1. ordered Y3Sc0.5In0.5N4 [C2/m, monoclinic]: LDA (remark: doubtful: it includes the strain energy of another functional's geometry) formation energy -1.89 eV/atom
2. ordered In0.5Al0.5N [R3m, rhombohedral], constrained to the InGaN2 lattice: PBEsol mean electron effective mass 0.11 m_e
3. CuSnO2 [P4mm]: vdW-DF-cx (remark: doubtful: it relaxed to a cell whose proportions differ from the given one's by over 8%) volume 14.2 Å³/atom
4. M-yttrium orthotantalate [C2/c, monoclinic]: r2SCAN+rVV10 (remark: doubtful: it includes the strain energy of another functional's geometry) formation energy -3.65 eV/atom; vs measured: formation enthalpy -2067 kJ/mol, or -3.571 eV/atom (powder, 298 K, oxide melt solution calorimetry)
5. BiSe [P21/c]: PBE+D3(BJ) density of states within about 0.2 eV of the Fermi level 0.346 states/eV per atom, energy relative to the P-3m1 structure 135.4 meV/atom
6. MgLaLuO4 [I4mm]: PBEsol mean electron effective mass 0.54 m_e
7. ZnSO4 (zinc(II) sulfate) [F-43m, cubic]: r2SCANh computed band gap 5.92 eV
8. γ-GaSe [R3m], +1.6% biaxial strain in the (0001) plane, other dimensions held: SevenNet-0+D3(BJ) (machine-learned potential) energy relative to the unstrained cell 4.133 meV/atom, mean in-plane stress, positive in tension 1.604 GPa
9. defect chalcopyrite cadmium gallium telluride: HSE06@PBE computed band gap 1.76 eV
10. CsPbBr3 [Pm-3m], on the lattice of CsPbI3: SCAN hole mass (harmonic mean over directions) 0.281 m_e; vs measured: unstrained CsPbBr3 (Pnma): hole mass 0.24 m_e (single crystal, angle-resolved photoelectron spectroscopy)
11. hafnium ruthenium selenide (HfRuSe4) [P4/mmm, tetragonal], constrained to the HfSnSe4 lattice: PBEsol density of states within about 0.2 eV of the Fermi level 0.454 states/eV per atom
12. ordered Ga0.5Sc0.5N [P-3m1, trigonal]: PBEsol density 5.759 g/cm³, mean distance to the nearest neighbour 2.167 Å, lattice constant a 3.086 Å, lattice constant c 14.97 Å